Computed values

When SrCaTiSnO₆ [Pmmm, no. 47] (at 2.5 GPa) is calculated with PET-MAD-S 1.6 (machine-learned potential), the volume is 12.3 Å³/atom.
We ran Stillinger-Weber (force field) on zinc-blende ZnSe [F-43m] and found that its volume is 22.8 Å³/atom. Experimentally, ZnSe (F-43m) has a volume of 22.76 Å³/atom (diffraction).
When Ta₂Nb₂AsP₃ [C2, no. 5] (uniaxially strained by +2% along [100]) is calculated with PBE, the volume is 16.5 Å³/atom.
When Ru₄GeSn₃ [R3, no. 146] is calculated with PET-MAD-S 1.6 (machine-learned potential), the volume is 16.6 Å³/atom.